DFT results

Task: estimate the PBEsol result for cubic Cs3AlF6 in Fm-3m (-0.5% uniaxial strain along [110]) (remark: without LO-TO splitting).
Answer: highest Γ-point phonon frequency 548 cm-1

Q: What does PBE give for trigonal HfMoN in P3m1, #156?
A: The calculated band gap is 0.00 eV.

Task: estimate the BLYP result for cubic NiCr<sub>2</sub>O<sub>4</sub> in Fd-3m, #227 (-1.5% uniaxial strain along [001]).
Answer: net spin moment 0.57 Bohr magnetons per atom
As measured, unstrained NiCr2O4 (spinel, Fd-3m) has a saturation moment per atom of 0.0457 μB.

Task: estimate the SevenNet-l3i5 (machine-learned potential) result for Zr4HfO10 in R-3m (at 12 GPa).
Answer: average volume per atom 10.8 Å³ per atom

Task: estimate the PBEsol result for ZrSiC2 in P63mc (+1% biaxial strain in the (0001) plane) (remark: without LO-TO splitting).
Answer: highest Γ-point phonon frequency 795 cm-1

Task: estimate the PBE+D3 result for a nanosheet of Cd<sub>2</sub>PCl (+2.4% uniaxial strain in its plane, at right angles to a shortest lattice vector, other dimensions held) (remark: doubtful).
Answer: conduction band minimum below the vacuum level 4.39 eV

Q: What does PBE0@PBE give for rhombohedral ordered MgSn<sub>0.5</sub>Ge<sub>0.5</sub>O<sub>3</sub> in R3, #146 (at 2 GPa)?
A: The calculated direct gap E<sub>g</sub>,dir is 5.868 eV.

Q: What does PBE give for hexagonal NbN in P6<sub>3</sub>mc, #186?
A: The DOS at the Fermi level is 0.291 states/eV per atom, the mean carrier speed at the Fermi energy is 3.124 10⁵ m/s and the structural energy difference relative to the P63/mmc form is 359.5 meV/atom.

Q: What does PBEsol give for rhombohedral ordered NiS<sub>0.5</sub>Se<sub>0.5</sub> in R-3m, #166?
A: The average volume per atom is 13.6 Å³ per atom.

Q: What does PBE give for Li2HgSn in F-43m (remark: doubtful)?
A: The N(E) within ~0.2 eV of E<sub>F</sub> is 0.120 states/eV per atom.

Q: What does GFN1-xTB (tight binding) give for TiMo2NbS8 in P3m1?
A: The N(E) within ~0.4 eV of E<sub>F</sub> is 0.431 states/eV per atom.

Q: What does PBEsol give for SnSiO4 in P2 (-1% biaxial strain in the (001) plane)?
A: The unit-cell parameter a is 5.695 Å, the unit cell dimension b is 4.935 Å, the unit-cell parameter c is 9.369 Å, the crystal density is 3.990 g/cc, the average distance from each atom to its closest neighbor is 1.715 Å and the minimum first-shell distance around O is 1.609 Å.

Q: What does r2SCAN give for orthorhombic ordered Sc<sub>0.5</sub>In<sub>0.5</sub>N in Pmn2<sub>1</sub>, #31 (+2.4% uniaxial strain along [001], other dimensions held) (remark: without LO-TO splitting)?
A: The highest Γ-point phonon frequency is 612 cm-1.

Task: estimate the SevenNet-l3i5 (machine-learned potential) result for triclinic Al<sub>2</sub>SnO<sub>5</sub> in P-1, #2 (+1.6% biaxial strain in the (001) plane).
Answer: energy difference ΔE with respect to the unstrained lattice 3.604 meV/atom and average in-plane normal stress (+ tensile, − compressive) 3.238 GPa

Task: estimate the MACE-MPA-0 (machine-learned potential) result for cubic ordered Cd<sub>0.5</sub>Zn<sub>0.5</sub>Al<sub>2</sub>O<sub>4</sub> in F-43m, #216 (+4.5% uniaxial strain along [110], other dimensions held).
Answer: energy difference ΔE with respect to the unstrained lattice 18.12 meV/atom and σ (uniaxial, tension positive) 12.15 GPa

Q: What does PBE give for tetragonal LiInO<sub>2</sub> in I4<sub>1</sub>/amd, #141 (-1.2% biaxial strain in the (001) plane)?
A: The energy difference ΔE with respect to the unstrained lattice is 1.939 meV/atom and the average in-plane normal stress (+ tensile, − compressive) is -2.248 GPa.

Q: What does PBEsol give for a sheet of BiSb3S6?
A: The electron effective mass m* is 0.16 m_0.

Task: estimate the PBE result for a sheet of CoCl2 (+1% uniaxial strain in its plane, at right angles to a shortest lattice vector).
Answer: net spin moment 1.00 Bohr magnetons per atom

Task: estimate the HSE03 result for monoclinic SnZnS<sub>2</sub> in Pm, #6 (remark: doubtful: the step to a band edge, which was taken from another method's bands, may not hold here).
Answer: calculated direct gap E<sub>g</sub>,dir 0.396 eV

Q: What does PBE give for rhombohedral Li<sub>2</sub>PbTeO<sub>6</sub> in R3, #146?
A: The incompressibility is 101 GPa.

Q: What does HSE06@PBE give for PbZnTe2 in P63mc?
A: The calculated band gap is 0.97 eV.

Q: What does PBE give for gamma-H<sub>2</sub>CdO<sub>2</sub> (+2% uniaxial strain along [100], other dimensions held)?
A: The calculated direct gap E<sub>g</sub>,dir is 1.734 eV.

Task: estimate the PBEsol result for MoP in P-6m2.
Answer: incompressibility 238 GPa
In the lab, it shows a bulk modulus of 213 GPa (WC-type hexagonal, powder, 300 K, high-pressure synchrotron XRD).

Q: What does PBEsol give for tetragonal AgAl<sub>4</sub> in I4/mmm, #139?
A: The ρλ along the c-axis is 10.62 10⁻¹⁶ Ω m².

Q: What does PET-MAD-S 1.6 (machine-learned potential) give for YAgZnP2 in P3m1 (on the lattice of LaAgZnP2)?
A: The elastic stiffness constant C<sub>44</sub> is 23.44 GPa, the Voigt-Reuss-Hill Poisson ratio ν<sub>VRH</sub> is 0.286, the isotropic aggregate V<sub>P</sub> is 4.544 km s⁻¹, the speed of sound (shear waves, polycrystal) is 2.487 km s⁻¹ and the Debye characteristic temperature from elastic data is 299.2 K.

Q: What does r2SCAN give for trigonal ordered Hf<sub>1.5</sub>Ti<sub>0.5</sub>NbN<sub>3</sub> in P-3m1, #164?
A: The N(E) within ~0.4 eV of E<sub>F</sub> is 0.353 states/eV per atom.

Task: estimate the LDA result for tetragonal SrMnSn<sub>2</sub> in I4/mmm, #139 (remark: not the ground state).
Answer: calculated band gap 0.00 eV

Q: What does PBEsol give for orthorhombic TaW in Cmmm, #65 (-1.2% biaxial strain in the (100) plane) (remark: without LO-TO splitting)?
A: The highest Γ-point phonon frequency is 205 cm-1.

Task: estimate the PET-OMAD-S (machine-learned potential) result for cubic Cs<sub>4</sub>TiSe<sub>4</sub> in P-43m, #215.
Answer: incompressibility 13 GPa

Task: estimate the PET-OMAD-S (machine-learned potential) result for trigonal ordered In<sub>0.5</sub>Al<sub>0.5</sub>As in P3m1, #156.
Answer: average volume per atom 25.5 Å³ per atom

Q: What does rev-vdW-DF2 give for rhombohedral Sn<sub>3</sub>Ge<sub>4</sub>Se<sub>4</sub>Te<sub>3</sub> in R3m, #160 (remark: doubtful: it includes the strain energy of another functional's geometry)?
A: The heat of formation is -0.26 eV per atom.

Task: estimate the PBEsol result for hexagonal AuNi<sub>2</sub>Sn in P-6m2, #187 (on the lattice of AuCu2Sn).
Answer: N(E) within ~0.2 eV of E<sub>F</sub> 0.640 states/eV per atom and mean carrier speed at the Fermi energy 3.906 10⁵ m/s